Task: estimate the HSE06 result for tetragonal La4AsTe7 (P-4m2).
Answer: calculated band gap 0.0 eV

Q: What does r2SCANh give for Ge4Zn2O4Br3Cl (P1)?
A: The calculated band gap is 3.3 eV.

Q: What does HSE06 give for cubic LaP (Pm-3m)?
A: The calculated band gap is 0.0 eV.

Q: What does r2SCANh give for γ-GaSe?
A: The calculated band gap is 2.0 eV.
Measurements on it find a band gap of 2.0 eV.

Task: estimate the rev-vdW-DF2 result for monoclinic PtTaSe4 (C2/m).
Answer: calculated band gap 0.0 eV

Task: estimate the LDA result for monoclinic AgAuSnO2 (C2/c) (at the lattice parameters of AgAuPbO2) (remark: doubtful: it relaxed to a cell whose proportions differ from the given one's by over 8%).
Answer: calculated band gap 0.4 eV

Q: What does r2SCAN+rVV10 give for triclinic C42H24N16Se2 (P-1)?
A: The calculated band gap is 0.0 eV.

Task: estimate the HSE06 result for orthorhombic Mg2CdY3Cu3 (Amm2) ((001) in-plane biaxial strain of -1.5%).
Answer: calculated band gap 0.0 eV